| Crystal | Symmetry | Case | Method | Remark | Result | experiment |
|---|---|---|---|---|---|---|
| CdMg3S3Se | Pmm2 | - | DFT (PBEsol) | - | formation enthalpy -1.16 eV/atom | - |
| Si2SeS2 | Cc | - | DFT-LDA | - | directionally averaged hole effective mass (harmonic mean) 1.002 mₑ | - |
| chalcopyrite copper aluminium disulphide | - | - | r2SCAN meta-GGA | - | lowest optical phonon frequency at Γ (imaginary shown as negative) 82.29 cm^-1; Tr(κ_L)/3 at 300 K 7.224 W/(m K); lattice thermal conductivity perpendicular to the c axis at 300 K 7.101 W/(m K); c-axis lattice thermal conductivity at 300 K 7.472 W/(m K); Tr(κ_L)/3 at 300 K with zero isotopic mass variance 7.251 W/(m K) | - |
| rutile iron dioxide | - | - | DFT (PBEsol) | not the ground state; doubtful | D_calc 5.735 g/cc; average nearest-neighbor distance 1.830 Å; a 4.242 Å; unit-cell edge length c 2.827 Å; mean first-shell distance at the O site 1.830 Å | - |
| B32 lithium aluminide | - | +0.75% biaxial strain in the (110) plane | PET-MAD-S 1.6 (machine-learned potential) | - | strain energy 0.587 meV atom⁻¹; average in-plane stress (tensile positive) 0.828 GPa | - |
| magnesium germanium nitride (MgGeN2) | R-3m | - | HSE06 hybrid DFT | - | calculated lowest direct band-gap energy E_dir 1.946 eV; directionally averaged hole effective mass (harmonic mean) 0.937 mₑ | MgGeN2 (Pna21): band gap 4.28 eV (film, optical transmittance) |
| SrNiCu2 | R3m | - | DFT-LDA | without LO-TO splitting | highest phonon wavenumber at q = 0 (without LO–TO splitting) 280 cm^-1 | - |
| ZrTiGe2Te2 | P4mm | - | DFT (PBEsol) | - | a 3.788 Å; unit-cell edge length c 8.329 Å; D_calc 7.495 g/cc; average nearest-neighbor distance 2.792 Å | - |
| Ca3CoC4 | C2/m | +0.5% biaxial strain in the (100) plane | r2SCAN meta-GGA | without LO-TO splitting | highest phonon wavenumber at q = 0 (without LO–TO splitting) 1644 cm^-1 | - |
| TaInF6 | Fm-3m | - | SevenNet-l3i5 (machine-learned potential) | without LO-TO splitting | highest phonon wavenumber at q = 0 (without LO–TO splitting) 647 cm^-1 | - |
| defect chalcopyrite cadmium indium telluride | - | - | PBEsol+D3 | - | calculated bandgap energy 0.83 eV | band gap 1.2 eV (295 K, photocurrent spectroscopy) |
| PbB2SnO6 | R-3 | - | HSE06 hybrid DFT | - | average electron effective mass 0.51 mₑ | - |
| ZrMoS2Te2 | P3m1 | - | r2SCAN meta-GGA | - | electronic density of states near the Fermi level (within about 0.2 eV) 0.272 states/eV per atom | - |
| Au2InAg2Sb | P-4m2 | - | DFT (PBEsol) | - | lowest optical phonon frequency at Γ (imaginary shown as negative) 37.30 cm^-1 | - |
| ReRh2 | Cmcm | +2% biaxial strain in the (010) plane | SevenNet-0 (machine-learned potential) | - | strain energy 7.370 meV atom⁻¹; average in-plane stress (tensile positive) 4.276 GPa | - |
| MoNiSn | P63/mmc | - | DFT (PBEsol) | - | formation enthalpy 0.03 eV/atom | - |
| Sn3TaC | Pm-3m | - | HSE06 hybrid DFT | - | electronic density of states near the Fermi level (within about 0.2 eV) 0.529 states/eV per atom | - |
| distrontium stannate (Sr2SnO4) | P21/m | on the lattice of Sr2GeO4 | MS-B86bl | - | calculated bandgap energy 3.07 eV | unstrained Sr2SnO4 (Cmce): optical gap 4.6 eV (roughly, at an unstated temperature, by optical absorption) |
| Ca4TeO3 | Pm-3m | - | MS1 | doubtful: the cell and its end members may not have kept one structure | ΔH_mix relative to CaO (Fm-3m) and CaTe (Fm-3m) 701.8 meV atom⁻¹ | - |
| Ba2IrNiO6 | Fm-3m | - | DFT (PBEsol) | doubtful | formation enthalpy -1.70 eV/atom | - |
| Ni5SiAs | P4/mmm | +1% uniaxial strain along [001] | DFT (PBEsol) | - | volume per atom 11.5 Å³/atom | - |
| BaSr3Te4 | P4/mmm | - | MACE-MPA-0 (machine-learned potential) | - | bulk elastic modulus 33 GPa | - |
| Li2CdSnSe2Te2 | C2 | on the lattice of Li2CdGeSe2Te2 | DD-RSH-CAM | - | calculated bandgap energy 2.24 eV | - |
| lanthanum indium oxide (LaInO3) | P63/mmc | - | HSE06 hybrid DFT | - | volume per atom 15.6 Å³/atom | LaInO3 (Pnma): volume 13.97 Å³/atom (295 K, diffraction) |
| Ag3Te | Pm-3m | - | DFT (PBEsol) | - | electron-phonon coupling parameter 0.450; electron mean free path λ (300 K) 10.17 nm | - |
| Sn3GeS4 | Pm | - | rVV10 | without LO-TO splitting | highest phonon wavenumber at q = 0 (without LO–TO splitting) 282 cm^-1 | - |
| MgZn2P2 | P-3m1 | - | DFT (PBEsol) | - | volume per atom 17.0 Å³/atom | - |
| YSc2C2 | P-3m1 | - | HISS | - | calculated bandgap energy 0.00 eV | - |
| MgSn4Se5 | R-3m | +0.5% biaxial strain in the (0001) plane | r2SCAN meta-GGA | - | a 4.206 Å; unit-cell edge length c 51.34 Å; D_calc 5.662 g/cc; average nearest-neighbor distance 2.946 Å; shortest Sn nearest-neighbour distance 2.994 Å; distance from Sn to its farthest first-shell neighbor 3.039 Å | - |
| ReAg8 | I4/mmm | - | DFT (PBEsol) | - | bulk elastic modulus 132 GPa | - |
| Y3NbRu4 | P4/mmm | - | PET-OMat-S (machine-learned potential) | - | bulk elastic modulus 131 GPa | - |
| AlInTe2 | I222 | - | LAK | doubtful: it includes the strain energy of another functional's geometry | formation enthalpy -0.19 eV/atom | - |